Compound & Space group & System & Theory & Remark & Valence band maximum below the vacuum level [eV] & lab value \\
\hline
diantimony tritelluride & #62 & 2D sheet, 2L & PBE+D3 & - & 4.75 & - \\
1T-HfS2 & P-3m1 & sheet, 1 layer & DFT-PBEsol & - & 6.51 & - \\
ordered GeS₀.₅Se₀.₅ (010) surface & #8 & thickness t = 5.8 Å & DFT-PBEsol & - & 4.74 & GeS0.5Se0.5 (alloy, Pnma): ionisation energy = 5.6 eV (XPS) \\
zinc-blende ZnS (110) surface & #216 & thickness t = 17.1 Å & DFT-PBEsol & - & 6.04 & ionisation energy = 7.5 eV ((110) face, photoemission) \\
Sc₂InN₃ (10-10) surface & #164 & thickness t = 11.3 Å & DFT-PBE & - & 3.72 & - \\
Hf₂N₂O (100) surface & #12 & thickness t = 17.8 Å & DFT-PBE & - & 4.78 & - \\
tetragonal calcium dicarbide (110) surface & - & thickness t = 13.5 Å & LAK & - & 5.24 & - \\
NaNCO & R3m & (11-20) surface, 3.5 Å film & LAK & - & 6.90 & - \\
ordered Mg₀.₈Zn₀.₂O (010) surface & #71 & thickness t = 6.3 Å & DFT (LDA) & - & 5.11 & - \\
indium monoantimonide & - & (110)-oriented film, roughly 12 Å in thickness, outermost Sb sites occupied by Bi & DFT (r2SCAN) & - & 4.33 & - \\
Ca2NI & R-3m & (11-20) surface, 5.6 Å film & DFT (LDA) & - & 3.37 & - \\
zinc-blende SiGe & F-43m & (110) surface, 6.0 Å film, hydrogen-capped & RPBE & - & 4.74 & - \\
tripotassium phosphide (0001) surface & #194 & thickness t = 5.1 Å & hybrid DFT (HSE06) & - & 2.32 & - \\
Ir₂SbAsS₂ (001) surface & #4 & thickness t = 17.7 Å & DFT (r2SCAN) & - & 5.13 & - \\
HfSnO₄ (010) surface & #14 & thickness t = 9.6 Å & DFT-PBEsol & - & 7.88 & - \\
ordered Mg₀.₂₅Zn₀.₇₅O (010) surface & #8 & thickness t = 8.1 Å & RPBE & - & 5.41 & - \\
MgSnGe₄O₆ & - & 2D sheet & hybrid DFT (HSE06) & doubtful & 5.97 & - \\
β-trisilicon tetranitride (0001) surface & - & thickness t = 4.4 Å & DFT-PBE & - & 5.66 & - \\
zinc antimonate (100) surface & #136 & thickness t = 9.4 Å & rev-vdW-DF2 & - & 8.41 & - \\
stishovite (silicon(IV) oxide) & - & (001)-oriented surface, thickness t = 5.4 Å & DFT-PBEsol & - & 7.97 & SiO2 (amorphous): ionisation energy = 9.4 eV \\
monoclinic GaAlO3 & C2/m & (100) surface, 17.3 Å film & HSE06@PBE & - & 8.10 & - \\
InGa₂PAs₂ (100) surface & #119 & thickness t = 6.1 Å & DFT-PBE & - & 4.91 & - \\
Bi₂OSe₂ (100) surface & #129 & thickness t = 4.0 Å & DFT-PBE & - & 5.62 & - \\
MgPbS₂ (010) surface & #59 & thickness t = 8.5 Å & DFT-PBEsol & - & 4.51 & - \\